Computed values

Compound; Symmetry; Method; Result; measured
HgBiO3; R3, #146; hybrid DFT (HSE06); calculated bandgap 1.60 eV; -
LuCs3Cl6; P21/c, #14; DFT (r2SCAN); magnetization M 0.00 μB/atom; -
Cu3PSe4; Pmn21; hybrid DFT (HSE06); calculated lowest direct bandgap 1.10 eV; band gap 1.35 eV (optical band gap)
CrMn2Ge2N5; P21, #4; r²SCAN+rVV10; "maximum magnetic moment on an individual atom 3.68 Bohr magnetons; J_s 0.00 T; magnetic energy difference ΔE = E_other − E_FM (lowest-energy other order) -250 meV per magnetic atom"; -
CsGaSnTe4; P4/nbm; r²SCAN+rVV10; mean atomic volume 40.9 Å^3/atom; -
As4Te2S3; P21/m; r²SCAN+D4; calculated bandgap 1.35 eV; -
LaNi2As2; I4/mmm; DFT (PBE); mean atomic volume 17.6 Å^3/atom; -
NbI4Cl; I4, #79; hybrid DFT (HSE06); calculated bandgap 1.59 eV; -
CrFe4LiO8; C2/m, #12; r²SCAN+U; magnetization M 0.21 μB/atom; Li0.5Fe2Cr0.5O4 (alloy, spinel): saturation moment per atom 0.231 μB
K2CdSiS4; C2; HSEsol; calculated bandgap 3.77 eV; -
PdCs2Br4; P4/mmm, #123; HSEsol; "calculated lowest direct bandgap 2.91 eV; mass per unit volume 3.99 g/cm^3; E_compound − E_competing phases -40 meV atom⁻¹"; -
RbCrCl2; P4/mmm; r²SCAN+U; calculated bandgap 2.33 eV; -